Crystal & Space group & Case & Theory & Remark & Result & observed \\
\hline
Nb7W & Im-3m & - & MACE-MPA-0 (machine-learned potential) & - & ΔEf 0.0 eV per atom & - \\
InGa3Te2SeS & - & sheet & r2SCAN & - & enthalpy of mixing from the two-dimensional end members In4Te2SeS and Ga4Te2SeS of the same structure type 20.46 meV per atom & - \\
Y3Sc4N7 & R3m & Sr substituting for Y (site 3 of 3), 1 in 9 & PBEsol & doubtful: it relaxed to a cell whose proportions differ from the given one's by over 8% & substitution energy E_sub 3.8 eV & - \\
ScHfSi & P63/mmc, no. 194 & - & RPBE & - & N(E) within ~0.2 eV of EF 0.963 states/eV per atom & - \\
(010)-oriented InGaAl2N4 surface & Cm, no. 8 & 8.1 Å thin film & PBE0@PBE & - & calculated band-gap energy 3.4 eV & - \\
TaNb3 & Fm-3m, no. 225 & vanadium replacing Ta, 1/8 substitution & SCAN & doubtful & N(E) within ~0.4 eV of EF 1.343 states/eV per atom & - \\
(100)-oriented Si3C2Ge surface & Imm2, no. 44 & 6.5 Å thin film & LDA & - & electron affinity χ 4.9 eV & - \\
TiNiSi4 & P4/mmm, no. 123 & - & MACE-MPA-0 (machine-learned potential) & - & lowest zone-centre optic mode frequency (negative when imaginary) 183.5 cm^-1 & - \\
(10-10)-oriented alpha-Zr surface & - & 11.0 Å thin film & r2SCAN & - & vacuum work function 3.8 eV & Zr (P63/mmc): work function 4.21 eV (polycrystal, thermionic) \\
Sr2PdO3 & Immm, no. 71 & Pd_i^0, supercell size: 30 atoms, reference: pure elements & PBE & - & formation energy 3.2 eV & - \\
1T'-TaTe2 & C2/m & - & PBEsol & - & N(E) within ~0.4 eV of EF 0.367 states/eV per atom & - \\
(110)-oriented CuSnP2 surface & I-42d, no. 122 & 7.9 Å thin film & PBE & - & vacuum work function 4.9 eV & - \\
(010)-oriented ZrTiSi4 surface & Amm2, no. 38 & 3.6 Å thin film & PBE & - & N(E) within ~0.2 eV of EF 0.920 states/eV per atom & - \\
NbSe2 & P63/mmc, no. 194 & 2D form, 2L & PBE+D3(BJ) & - & N(E) within ~0.2 eV of EF 0.888 states/eV per atom & - \\
(110)-oriented Fe3Ni2 surface & I4/mmm, no. 139 & 5.3 Å thin film & r2SCAN & - & N(E) within ~0.2 eV of EF 1.034 states/eV per atom; spin polarization around the Fermi energy -67.07 %; max. atomic spin moment ms 3.187 Bohr magnetons & - \\
(100)-oriented rutile TiO2 surface & - & 13.9 Å thin film & PBE & - & valence band maximum below the vacuum level 7.6 eV & TiO2 (P42/mnm): ionisation energy 7.57 eV (single crystal, (001) face, UPS work function plus XPS valence-band edge) \\